r2SCAN gives hexagonal InAlO$_3$ (P6$_3$/mmc) a volume of 11 Å3/atom.
TPSS predicts that hexagonal ordered Ta$_{0.5}$Nb$_{0.5}$N (P-6) has a DOS within ~0.4 eV of E$_F$ of 0.129 states/eV per atom.
B3LYP predicts that orthorhombic SrSc$_2$HfO$_6$ (Imm2) (pressurized to 16 GPa) has a calculated band gap of 6.0 eV.
In the lab, PtGe (Pnma) shows a volume of 16.14 Å³/atom (diffraction). PBE gives hexagonal PtGe (platinum monogermanide) (P6$_3$mc) a volume of 22 Å3/atom.
PBE predicts that tetragonal ordered GaP$_{0.5}$Sb$_{0.5}$ (P-4m2) has a volume of 25 Å3/atom.
LDA predicts that orthorhombic CoZrH$_3$ (Cmcm) (spins antiparallel between neighbouring (001) planes) has a DOS within ~0.2 eV of E$_F$ of 0.504 states/eV per atom and a largest single-site spin moment (m$_{max}$) of 0.000 μ_B.
HSE06 predicts that In2FeF4 (I4/mmm) has a calculated band gap of 0.0 eV.
PBE gives triclinic CuMnO$_2$ (P-1) (pressurized to 1.5 GPa) an electron effective mass m* of 0.90 m0.
PET-OMat-S (machine-learned potential) predicts that tetragonal Pt$_3$Ni$_3$P$_2$ (P-4m2) (remark: without LO-TO splitting) has a highest-frequency Γ mode without LO–TO splitting of 278 1/cm.
As measured, InN (Fm-3m) has a bulk modulus of 170 GPa. PBEsol predicts that rock-salt indium nitride has a K$_0$ of 182 GPa.
vdW-DF gives trigonal WTi$_3$Se$_5$TeS$_2$ (P3m1) ([1-100], [0001] shear strain component = +4.5%) a DOS within ~0.4 eV of E$_F$ of 0.368 states/eV per atom.
LDA predicts that Ag2CuSn (P3m1) (remark: doubtful: it includes the strain energy of another functional's geometry) has an E$_{form}$ of 0.2 eV per atom.
When unstrained CdIn2S4 (thiospinel, Fd-3m) is measured, the band gap is 2.3 eV (powder, UV-vis/NIR diffuse reflectance). PBE predicts that cubic CdIn$_2$S$_4$ (cadmium indium sulfide) (Fd-3m) (lattice parameters set to MgIn$_2$S$_4$ values) has a calculated band gap of 1.5 eV.
PET-OMAD-S (machine-learned potential) gives half-Heusler NbCoSb ((001)-plane biaxial strain: +1.6%) (remark: without LO-TO splitting) a highest-frequency Γ mode without LO–TO splitting of 216 1/cm.
rev-vdW-DF2 gives hexagonal GaP (gallium phosphide) (P6$_3$/mmc) (pressurized to 3 GPa) a DOS within ~0.2 eV of E$_F$ of 0.103 states/eV per atom.
PET-MAD-S 1.6 (machine-learned potential) gives cubic Y$_2$CdSe$_4$ (Fd-3m) (pressurized to 1.5 GPa) a volume of 28 Å3/atom.
LDA predicts that trigonal Mg$_2$Zn$_4$SSe$_5$ (P3m1) ((0001)-plane biaxial strain: +1.6%) has a volume of 23 Å3/atom.
PBE gives orthorhombic MnFePt (Fmm2) (-1.5% strain applied along the [001] axis) (remark: doubtful: the cell may not be fully relaxed) an a-axis lattice constant of 3.815 Å, a b-axis lattice constant of 3.843 Å, a density ρ of 13.05 g/cc, a mean nearest-neighbour distance of 2.548 Å, a shortest center-to-vertex distance in the Fe coordination polyhedron of 2.495 Å and a longest Fe bond length in the first coordination shell of 2.707 Å.
PET-OMAD-S (machine-learned potential) gives hexagonal ordered Ta$_{0.5}$Nb$_{0.5}$P (P-6m2) (remark: without LO-TO splitting) a highest-frequency Γ mode without LO–TO splitting of 376 1/cm.
MACE-MPA-0+D3(BJ) (machine-learned potential) gives orthorhombic Pb$_3$HfTi$_2$O$_9$ (Cmmm) a volume of 13 Å3/atom.
PBEsol gives Ga2Al5As7 (C2) a shortest center-to-vertex distance in the Ga coordination polyhedron of 2.466 Å and a longest Ga bond length in the first coordination shell of 2.469 Å.
r2SCAN gives NbN (I41md) (-1.5% biaxial strain in the (001) plane) a strain energy E$_s$ of 13.16 meV atom⁻¹ and a ⟨σ$_∥$⟩ (tension positive) of -12.95 GPa.
RPBE predicts that tetragonal Hf$_2$ZrSnS$_8$ (P-42m) (pressurized to 5 GPa) (remark: doubtful) has a harmonic average of the effective mass of holes over crystal directions of 0.731 m0.
GFN1-xTB (tight binding) gives B8 aluminum phosphide (remark: without LO-TO splitting) a highest-frequency Γ mode without LO–TO splitting of 272 1/cm.